DFT results

cubic SnS2 (Fd-3m, #227), (0 0 1)-oriented surface, 7.9 Å film by r2SCAN meta-GGA -> conduction band minimum below the vacuum level 4.85 eV; vs lab value: SnS2 (2H polytype, hexagonal layered, P-3m1): electron affinity = 4.16 eV (single crystal, (001) face, 300 K, IPES and XPS secondary electron cut-off)
perovskite NaSbO3 (Pnma), (100) surface, 8.2 Å film by HSE06@PBE -> conduction band minimum below the vacuum level 4.95 eV
rock-salt CsF, (1 1 0)-oriented surface, 10.5 Å film by DFT-LDA -> conduction band minimum below the vacuum level 1.08 eV
monoclinic Bi3SbSe3Te3 (Cm, #8), 2D sheet, 2 layers by HSE06 hybrid DFT (remark: doubtful) -> conduction band minimum below the vacuum level 4.60 eV
orthorhombic Si2As2O (Cmc2_1, #36), (0 1 0)-oriented surface, 6.3 Å film by DFT (PBEsol) -> conduction band minimum below the vacuum level 4.10 eV
Ga3NAs2 (Imm2), (100) surface, 5.7 Å film by DFT (PBE) -> conduction band minimum below the vacuum level 4.40 eV
LaGaO3, (100) film, about 8 Å thick by DFT (PBEsol) -> conduction band minimum below the vacuum level 3.36 eV
zinc-blende CdO, (1 1 0)-oriented surface, 10.7 Å film by DFT-LDA -> conduction band minimum below the vacuum level 5.73 eV
MnWO4 (P2/c), (001) surface, 7.5 Å film by DFT (PBEsol) -> conduction band minimum below the vacuum level 4.55 eV
zinc-blende SiGe (F-43m), (110) surface, 3.9 Å film, hydrogen-capped by DFT (PBEsol) -> conduction band minimum below the vacuum level 2.89 eV
orthorhombic Sc2AlN3 (Immm, #71), (0 0 1)-oriented surface, 9.2 Å film by DFT (PBE) -> conduction band minimum below the vacuum level 2.38 eV
BN (P-6m2), sheet, 4 layers by HSE06 hybrid DFT (remark: doubtful) -> conduction band minimum below the vacuum level 1.00 eV; vs lab value: BN (cubic, F-43m): electron affinity = -0.3 eV